Mn<sub>7</sub>Cl<sub>12</sub> (R-3); r2SCAN meta-GGA; calculated smallest valence-to-conduction band separation at the same k-point: 1.38 eV
MoCl<sub>3</sub> (P-31c); r²SCAN+U+rVV10; average volume per atom: 24.3 Å^3/atom [experiment: MoCl3 (C2/c): volume = 22.32 Å³/atom (diffraction)]